Y-Zn compound YZn2 (No. 74) by PBE => formation energy -0.42 eV per atom; vs observed: formation enthalpy -143.8 kJ/mol (powder, 298 K, zinc vapour pressure by dew point)
SrLi2GeO4 (No. 121) by HSE06 => formation energy -2.31 eV per atom